{"compound": "triiron boride (Fe3B)", "space_group": "Cmcm, #63", "method": "GGA-PBEsol", "formation energy [eV atom⁻¹]": -0.25}
{"compound": "HgAsNI2", "space_group": "Amm2, #38", "method": "DFT-LDA", "theoretical lowest direct band-gap energy E_dir [eV]": 1.192}
{"compound": "Sr2FeB6O12", "space_group": "P-1, #2", "method": "PBE+U", "formation energy [eV atom⁻¹]": -2.90}
{"compound": "hedenbergite (CaFeSi2O6)", "system": "-0.75% uniaxial strain parallel to [001]", "method": "r2SCAN meta-GGA", "V/N [A^3/atom]": 11.2, "experiment": "unstrained CaFeSi2O6 (C2/c): volume 11.25 Å³/atom (diffraction)"}
{"compound": "Ga4SbAs2P", "space_group": "P-42m, #111", "method": "GGA-PBEsol", "remark": "doubtful: the gap is so narrow that the bands may be crossed or inverted", "theoretical band gap [eV]": 0.14}
{"compound": "Cs2HgF4", "space_group": "I4/mmm, #139", "method": "B3LYP", "theoretical band gap [eV]": 4.04}
{"compound": "Ga2AlSb3", "space_group": "Imm2", "method": "GGA-PBE", "first-shell Al bond distance (max.) [angstrom]": 2.698}
{"compound": "GeSi8C3", "space_group": "Cm, #8", "system": "+2% uniaxial strain parallel to [001]", "method": "GFN1-xTB (tight binding)", "V/N [A^3/atom]": 17.4}
{"compound": "ZrS2", "system": "sheet, +1.5% uniaxial strain along a shortest lattice vector, other dimensions held", "method": "WC", "ionization potential [eV]": 6.39}
{"compound": "MgIrSb2", "space_group": "R3m, #160", "method": "optB88-vdW", "density of states N(E) averaged over approximately EF ± 0.2 eV [states/eV per atom]": 0.595, "⟨vF⟩ [10⁵ m/s]": 5.090}
{"compound": "CoNiSi2", "space_group": "P4/mmm, #123", "system": "at the lattice parameters of CoPtSi2", "method": "GGA-PBEsol", "net magnetization [Bohr magnetons per atom]": 0.10}
{"compound": "ordered SnS0.5Se1.5", "space_group": "P-6m2, #187", "method": "GGA-PBE", "remark": "doubtful: it includes the strain energy of another functional's geometry", "formation energy [eV atom⁻¹]": -0.12}
{"compound": "In2GaAlO6", "space_group": "R3, #146", "method": "GGA-PBEsol", "minimum optical phonon frequency ω_min at the Γ point (imaginary modes negative) [cm⁻¹]": 138.1}
{"compound": "YLuRu6C4", "space_group": "P6/mmm, #191", "method": "GGA-PBEsol", "density of states N(E) averaged over approximately EF ± 0.4 eV [states/eV per atom]": 0.452}
{"compound": "ordered AlP0.5As0.5", "space_group": "R3m, #160", "method": "GGA-PBEsol", "formation energy [eV atom⁻¹]": -0.50}
{"compound": "hcp cobalt", "method": "GGA-PBEsol", "unit cell dimension a [angstrom]": 2.457, "cell length c [angstrom]": 3.965, "ρ [g/cc]": 9.440, "mean nearest-neighbour distance [angstrom]": 2.438, "smallest first-neighbour distance of cobalt [angstrom]": 2.438, "first-shell Co bond distance (max.) [angstrom]": 2.457, "experiment": "a = 2.51, c = 4.09 Å, density 8.9 g/cm³ (α, hexagonal)"}